First-principles data

| Formula | Space group | System | Method | Remark | Theoretical band gap [eV] | measured |
|---|---|---|---|---|---|---|
| Ti4CoCu8Al3 | P4/mmm | at 8 GPa | HSEsol | doubtful: the cell isn't fully relaxed | 0.00 | - |
| Bi2Hf6Zn | P-62m, no. 189 | - | r²SCAN+rVV10 | - | 0.00 | - |
| zirconium(IV) selenide | R-3m, no. 166 | - | HSE06+D3 | doubtful: two programs disagree under rev-vdW-DF2 | 0.98 | ZrSe2 (1T, P-3m1): band gap = 1.2 eV |
| MgPb4SeTe4 | I4/mmm, no. 139 | - | hybrid DFT (HSE06) | - | 1.34 | - |
| CdK2SiTe4 | Fmm2, no. 42 | +2.25% (010) biaxial strain, out-of-plane dimension fixed | DFT (r2SCAN) | - | 0.97 | - |
| La2O6PbZn | R-3, no. 148 | - | DFT-PBEsol | - | 1.41 | - |
| EuFLiTe | P4/nmm, no. 129 | - | hybrid DFT (HSE06) | - | 2.60 | - |
| SnTe4Zr | Cmc2_1, no. 36 | +0.75% [010] uniaxial strain | HSE06+D3 | - | 0.68 | - |
| C12H14N2O2Te4 | P21/c | - | HSE06+D3 | - | 1.25 | - |
| InN2PbTi4 | P-6m2, no. 187 | (0001) biaxial strain, ε = -1.2% | DFT (r2SCAN) | - | 0.00 | - |
| FeB-type TiSi | Pnma | +2.4% shear strain between [001] and [100] | DFT (LDA) | - | 0.00 | unstrained TiSi (Pnma): band gap = 0 eV (metallic, no gap) |
| As2Sb2TiZr3 | P-3m1, no. 164 | 5% unlike-species pairs, P3m1 ordering | hybrid DFT (HSE06) | doubtful: a label or description may not fit the structure that was computed | 0.00 | - |
| AuBiLaSb | Pmm2, no. 25 | -3% [001] uniaxial strain | DFT-PBEsol | - | 0.00 | - |
| Au5Mo | P-62m, no. 189 | - | PBEsol+SOC | - | 0.00 | - |
| PbSSe | P2/m, no. 10 | - | r²SCANh | - | 0.96 | - |
| α-diarsenic tritelluride | C2/m, no. 12 | - | HSE06+D3 | - | 0.74 | band gap = 1.0 eV (monoclinic, 0 K) |
| BrCa4IN2 | R-3m, no. 166 | - | hybrid DFT (HSE06) | - | 3.43 | - |
| Hf2SeTe5Zr | P3m1, no. 156 | - | HSE12s | - | 0.00 | - |
| CuSO4 | I-4 | - | hybrid DFT (HSE06) | doubtful: the cells may be in different spin or electronic states, so their differences needn't come from the stated change | 3.71 | - |
| CrFe2Pt | I-4m2, no. 119 | - | DFT-PBEsol | doubtful | 0.00 | - |
| CdMg2O4Zn | P1, no. 1 | ordered variant in Cm | hybrid DFT (HSE06) | - | 3.13 | - |
| Ca4N2HBr | R-3m | - | hybrid DFT (HSE06) | - | 3.24 | - |
| Sr4Zr4O11 | Amm2 | - | HSE12 | - | 1.34 | - |
| O12Sc6W | R-3, no. 148 | - | GW (G0W0@HSE06) | - | 5.24 | - |